Computed values

[r2SCAN meta-GGA] Al₅PAs₂Sb₂ in I4̄m2, no. 119: hole eff. mass (directional harmonic avg.) = 0.251 m0, GH = 40.26 GPa, Young's modulus (Voigt–Reuss–Hill average) = 101.1 GPa, elastic stiffness coefficient c11 = 131.0 GPa, elastic stiffness coefficient c12 = 26.17 GPa
[rVV10] C₈H₇ClO₂Ru in P1̄, no. 2, at p = 4 GPa (remark: doubtful: the cell isn't fully relaxed): hole eff. mass (directional harmonic avg.) = 3.064 m0
[DFT (PBEsol)] CsPbBr3 in P4/mbm, -2% uniaxial strain along [001]: hole eff. mass (directional harmonic avg.) = 0.178 m0, E_strained − E_unstrained = 2.409 meV per atom, uniaxial stress σ (positive in tension) = -0.993 GPa; vs experimental value: unstrained CsPbBr3 (Pnma): hole mass = 0.26 m_e (angle-resolved photoelectron spectroscopy)
[DFT (PBEsol)] SrSn₃Ti₄O₁₂ in Amm2, no. 38, ε = -1.5% along [010], all other strain components zero (remark: doubtful): hole eff. mass (directional harmonic avg.) = 0.716 m0
[r²SCAN+D3(BJ)] C6H3I3 in P212121, at 6 GPa: hole eff. mass (directional harmonic avg.) = 0.994 m0
[DFT (PBEsol)] M-type LuTaO4 in C2/c, -0.5% biaxial strain in the (001) plane: hole eff. mass (directional harmonic avg.) = 1.777 m0, E_strained − E_unstrained = 0.607 meV per atom, ⟨σ∥⟩ (tension positive) = -1.362 GPa
[r²SCAN+D3(BJ)] C₂N₂O₆Se₂ in C2/c, no. 15: hole eff. mass (directional harmonic avg.) = 3.514 m0
[r2SCAN meta-GGA] Ag₂CdSiS₂Se₂ in C2, no. 5: hole eff. mass (directional harmonic avg.) = 1.019 m0
[DFT (PBEsol)] Cs4BiAsO5 in Cm (remark: doubtful): hole eff. mass (directional harmonic avg.) = 3.700 m0
[r²SCAN+rVV10] Sn₂BiNbO₆ in R3, no. 146, +4.5% axial strain in the [112̄0] direction: hole eff. mass (directional harmonic avg.) = 0.631 m0, E_strained − E_unstrained = 12.25 meV per atom, uniaxial stress σ (positive in tension) = 5.101 GPa
[r2SCAN meta-GGA] CsCl-type strontium telluride, at p = 1 GPa: hole eff. mass (directional harmonic avg.) = 0.274 m0, median of the optical transition energies = 4.808 eV
[HSE06 hybrid DFT] CsKH2Cl4 in I422, on the lattice of CsKH2Br4 (remark: doubtful): hole eff. mass (directional harmonic avg.) = 2.418 m0
[mBJ] SnSiO4 in P312, +3% biaxial strain in the (0001) plane, other dimensions held (remark: doubtful): hole eff. mass (directional harmonic avg.) = 5.601 m0
[rVV10] AgNCO in Cm, no. 8: hole eff. mass (directional harmonic avg.) = 1.731 m0
[r2SCAN meta-GGA] rhombohedral potassium niobate, (112̄0) in-plane biaxial strain of -1.5% (remark: doubtful): hole eff. mass (directional harmonic avg.) = 1.538 m0
[DFT-LDA] Al₂Si₂O₇ in P2₁/c, no. 14 (remark: doubtful): hole eff. mass (directional harmonic avg.) = 2.982 m0
[HLE17] mercurous iodide in I4/mmm, no. 139: hole eff. mass (directional harmonic avg.) = 0.941 m0
[MGGAC] C₁₈H₁₆Cl₂N₄O₂Te₂ in P1̄, no. 2: hole eff. mass (directional harmonic avg.) = 2.785 m0
[r²SCAN+D3(BJ)] C₁₆H₂₈CuN₂O₂ in C2/c, no. 15, -2.25% biaxial strain in (100), no Poisson relaxation (remark: doubtful): hole eff. mass (directional harmonic avg.) = 5.585 m0
[r²SCAN+D3(BJ)] Ga6Al2Se5S3 in P3m1: hole eff. mass (directional harmonic avg.) = 0.572 m0
[r2SCAN meta-GGA] CaAlCl₅ in C2/c, no. 15, in the unit cell of CaTiCl₅: hole eff. mass (directional harmonic avg.) = 2.081 m0
[r2SCAN meta-GGA] MgPb₄Se₄Te in I4mm, no. 107: hole eff. mass (directional harmonic avg.) = 0.198 m0
[DFT (PBEsol)] Mg4Zn3CdSe8 in C2, +4.5% uniaxial strain along [001]: hole eff. mass (directional harmonic avg.) = 0.408 m0, E_strained − E_unstrained = 7.389 meV per atom, uniaxial stress σ (positive in tension) = 2.112 GPa
[HSE06 hybrid DFT] Cs₃Tl₂GaO₆ in C2/m, no. 12, (010) in-plane biaxial strain of +0.75% (remark: doubtful): hole eff. mass (directional harmonic avg.) = 2.053 m0
[r2SCAN meta-GGA] Pb₂MgZnSe₄ in Pm, no. 6, in the unit cell of Pb₂CdZnSe₄: hole eff. mass (directional harmonic avg.) = 0.697 m0
[rVV10] C₂₀H₁₄N₂ in P1̄, no. 2, at p = 2 GPa (remark: doubtful: the cell isn't fully relaxed): hole eff. mass (directional harmonic avg.) = 2.573 m0
[r2SCAN meta-GGA] NaHgF₃ in R3c, no. 161 (remark: doubtful): hole eff. mass (directional harmonic avg.) = 3.065 m0
[r2SCAN meta-GGA] AgCu₇O₄ in C2/m, no. 12: hole eff. mass (directional harmonic avg.) = 0.651 m0
[GLLB-SC] C₂H₈IN in C2/m, no. 12, at p = 3 GPa (remark: doubtful): hole eff. mass (directional harmonic avg.) = 2.534 m0
[r2SCAN meta-GGA] chalcopyrite-type CuPN₂, (100) in-plane biaxial strain of +1.6% (remark: doubtful): hole eff. mass (directional harmonic avg.) = 2.021 m0
[DFT (PBEsol)] La₂YBiO₄Te₂ in Amm2, no. 38, -1% axial strain in the [010] direction: hole eff. mass (directional harmonic avg.) = 0.602 m0, E_strained − E_unstrained = 0.871 meV per atom, uniaxial stress σ (positive in tension) = -1.316 GPa
[DFT-LDA] Bi₂S₂Se in Pnnm, no. 58 (remark: doubtful): hole eff. mass (directional harmonic avg.) = 0.214 m0